With MACE-MPA-0 (machine-learned potential), we obtain for the strontium silver telluride SrAg2Te2 (I4/mmm) (remark: without LO-TO splitting) a highest zone-center phonon of 124 cm⁻¹.
With DFT-HSE06, we obtain for the strontium manganese tungsten oxide SrMnWO6 (P312) a largest spin moment on one atom of 2.763 μB.
Calculations on Al4Ga2P5As (Cm) with DFT-r2SCAN yield a lattice constant a of 12.90 Å, a lattice constant b of 3.889 Å, a lattice constant c of 10.99 Å, a density of 3.176 g/cm³, a mean distance to the nearest neighbour of 2.371 Å and a β of the conventional cell of 115.2 °.
With DFT-r2SCAN, we obtain for high-temperature barium metasilicate ((100) in-plane biaxial strain of -2.4%) an electron effective mass of 0.43 electron masses.
Calculations on InB4N5 (Imm2) with mTASK yield a computed smallest direct gap of 3.128 eV.
Calculations on KNaNb2O6 (Cm) with DFT-PBEsol yield a formation energy of -2.62 eV per atom.
With r2SCAN+SOC, we obtain for paraelectric lithium tantalate an electron effective mass of 0.64 electron masses.
Calculations on the calcium lanthanum ruthenium oxide Ca2LaRuO6 (C2/m) with DFT-PBEsol yield a formation energy of -2.45 eV per atom.
With DFT-PBEsol, we obtain for the niobium iridium silicide NbIrSi (P-62m) (same cell size and shape as MoIrSi) a density of states within about 0.2 eV of the Fermi level of 0.947 states/eV per atom.
With Stillinger-Weber (force field), we obtain for the cadmium mercury zinc sulfide CdHg3Zn3S7 (R3m) an elastic constant C44 of 25.65 GPa, a Poisson's ratio (Hill average) of 0.335, a longitudinal speed of sound in a polycrystal of 4.556 km/s, a transverse speed of sound in a polycrystal of 2.269 km/s and an elastic Debye temperature of 267.9 K.
Calculations on C8H7BrO2 (P-1) with HSE06+D3(BJ) yield a computed smallest direct gap of 3.394 eV.
With HSEsol+SOC, we obtain for Ti3GaC (Pm-3m) (-1.5% biaxial strain in the (001) plane) a volume of 13.4 Å³ per atom.
With optB88-vdW, we obtain for intermetallic Sc3Hf2TaCo6 (Cmmm) a density of states within about 0.4 eV of the Fermi level of 0.816 states/eV per atom, a spin polarisation near the Fermi level of 6.29 % and a largest spin moment on one atom of 0.795 μB.
Calculations on Co8Mn3AlGa4 (Pm-3m) with DFT-HSE06 yield a density of states within about 0.4 eV of the Fermi level of 0.498 states/eV per atom, a spin polarisation near the Fermi level of -44.73 % and a largest spin moment on one atom of 3.567 μB.
Calculations on In5AlAs4Sb2 (P3m1) with DFT (LDA) yield a volume of 28.7 Å³ per atom.
With r2SCAN+rVV10, we obtain for the tantalum platinum telluride TaPtTe4 (P2/m) (remark: doubtful: it includes the strain energy of another functional's geometry) a formation energy of -0.28 eV per atom.
Calculations on Sc4FePt (P4/mmm) with DFT-r2SCAN yield a computed band gap of 0.00 eV.
With rev-vdW-DF2, we obtain for GeP4S7 (P-3m1) a volume of 18.3 Å³ per atom.
Calculations on intermetallic MnCo3 (P4/mmm) with DFT-PBEsol (remark: doubtful) yield a lattice constant a of 2.801 Å and a lattice constant c of 11.13 Å.
Calculations on MoWSSe3 (P21/m) (at p = 1.5 GPa) with rev-vdW-DF2 yield a computed band gap of 0.73 eV.
With DFT-r2SCAN, we obtain for intermetallic Co5Pd3 (R3m) (at p = 5 GPa) a lattice constant a of 2.606 Å, a lattice constant c of 50.14 Å, a density of 10.37 g/cm³, a mean distance to the nearest neighbour of 2.515 Å, a shortest distance from Co to its first shell of neighbours of 2.428 Å and a longest distance from Co to its first shell of neighbours of 2.632 Å.
With MACE-MPA-0 (machine-learned potential), we obtain for Al4Te3O3 (Cm) a volume of 22.1 Å³ per atom.
With LAK, we obtain for Zn3Se2Te (I-4m2) (uniaxial [100] strain of +3%) a hole mass (harmonic mean over directions) of 0.298 m_e, a median energy of the optical transitions of 5.493 eV, an energy relative to the unstrained cell of 5.814 meV/atom and a uniaxial stress, positive in tension of 2.239 GPa.
With DFT-r2SCAN, we obtain for the titanium aluminum ruthenium nitride Ti2AlRuN4 (P-6m2) a density of states within about 0.2 eV of the Fermi level of 0.345 states/eV per atom.
Calculations on WIrCo2 (Cmcm) with DFT-PBEsol yield a lattice constant a of 5.292 Å, a lattice constant b of 8.944 Å, a lattice constant c of 4.151 Å, a density of 16.70 g/cm³, a mean distance to the nearest neighbour of 2.523 Å and a shortest distance from W to its first shell of neighbours of 2.522 Å.
With rMS-RPBEl, we obtain for As2SSe2 (C2/m) (at 2 GPa) a reflectance at 589 nm of 51.55 %, a refractive index at 589 nm of 5.074, a refractive index at 193 nm of 1.126 and an extinction coefficient at 193 nm of 2.073. In the lab, As2SSe2 (amorphous) at ambient pressure shows a refractive index of 2.7 (at 1550 nm).
With DFT-HSE06, we obtain for La4VP2Se (P2/m) (remark: not the ground state) a formation energy of -1.30 eV per atom.
With DFT-r2SCAN, we obtain for intermetallic Rh3IrAl4 (P4/mmm) (at p = 2.5 GPa) a density of states within about 0.2 eV of the Fermi level of 0.257 states/eV per atom.
Calculations on Zn3Cd5Se4Te4 (Cm) with DFT-HSE06 yield a computed band gap of 1.06 eV.
Calculations on BaSbH (P1) (+1.5% biaxial strain in the (010) plane) with DFT-r2SCAN yield a hole mass (harmonic mean over directions) of 0.569 m_e.
With GW (G0W0 from HSE06), we obtain for the zinc lead selenide Zn2PbSe4 (I-4) (same cell size and shape as Zn2SnSe4) a computed smallest direct gap of 1.088 eV.
With vdW-DF3-opt1, we obtain for CdCN2 (R-3m) (-0.8% biaxial strain in the (0001) plane) a volume of 13.0 Å³ per atom. When unstrained CdCN2 (R-3m) is measured, the volume is 13.10 Å³/atom (diffraction).